Calculated properties

Crystal & Space group & System & Method & Remark & Result & observed \\
\hline
HfIrRhIn & I-4m2 & - & MACE-MPA-0 (machine-learned potential) & - & elastic constant C44 100.5 GPa; Poisson's ratio (Hill average) 0.341; longitudinal speed of sound in a polycrystal 4.424 km/s; transverse speed of sound in a polycrystal 2.171 km/s; elastic Debye temperature 282.4 K & - \\
orthorhombic ordered Ge0.75Si0.25 & Pmma & biaxial ε∥ = -1.5%, (010) plane & DFT-r2SCAN & - & longest distance from Si to its first shell of neighbours 2.400 Å; strain normal to the (010) plane 0.684 % & - \\
orthorhombic ordered BaMg0.5Cd1.5Ge2 & C222 & biaxial ε∥ = -1%, (001) plane & DFT-HSE06 & - & volume 24.7 Å³/atom & - \\
rhombohedral Pb4CdTe5 & R-3m & - & DFT (LDA) & without LO-TO splitting & top optical phonon 120 cm-1 & - \\
monoclinic Sn5C3Si2 & Cm & - & DFT-r2SCAN & - & density 5.634 g/cm³; mean distance to the nearest neighbour 2.100 Å; lattice constant a 12.61 Å; lattice constant b 3.833 Å; lattice constant c 9.387 Å; β of the conventional cell 117.0 ° & - \\
monoclinic P2Te2O7 & C2/m & - & BEEF-vdW & - & mean electron mass 0.97 m_e & - \\
Ba2SrZn3O6 & C2 & - & vdW-DF-cx & - & hole mass (harmonic mean over directions) 2.855 m_e; energy of mixing from BaZnO2 and SrZnO2 in the P3121 structure 1.457 meV/atom & - \\
rhombohedral PbSnSSe & R-3m & - & HSE03 & doubtful: the gap is so narrow that the bands may be crossed or inverted & computed smallest direct gap 0.122 eV & - \\
orthorhombic HfCoZn & Cmcm & - & DFT-HSE06 & - & energy of formation -0.15 eV/atom & - \\
rhombohedral SnSb2Te4 & R-3m & under biaxial strain of +2.4% in the (0001) plane, other dimensions fixed & r2SCAN+rVV10 & - & energy relative to the unstrained cell 10.87 meV/atom; mean in-plane stress, positive in tension 2.099 GPa & - \\
cubic Hf3ZrCN3 & Pm-3m & - & r2SCAN+SOC & - & volume 11.9 Å³/atom & - \\
hexagonal Ti4AuInC2 & P-6m2 & - & SevenNet-0 (machine-learned potential) & - & energy of formation -0.73 eV/atom & - \\
Sr2PdPtH8 & C2/m & - & LAK & doubtful: it includes the strain energy of another functional's geometry & energy of formation -0.57 eV/atom & - \\
orthorhombic ordered Ti0.5Zr0.5O2 & Pmc21 & - & GW (G₀W₀@r2SCAN) & - & computed band gap 4.90 eV & Ti0.5Zr0.5O2 (alloy, Pbcn): band gap 3.65 eV (diffuse reflectance at room temperature) \\
triclinic PbGeCl2I2 & P-1 & in the unit cell of SnPbCl2I2 & DD-PBE0 & - & computed smallest direct gap 3.582 eV & - \\
rhombohedral LiFeZrSnO6 & R3 & - & DFT-r2SCAN & not the ground state & volume 11.3 Å³/atom & - \\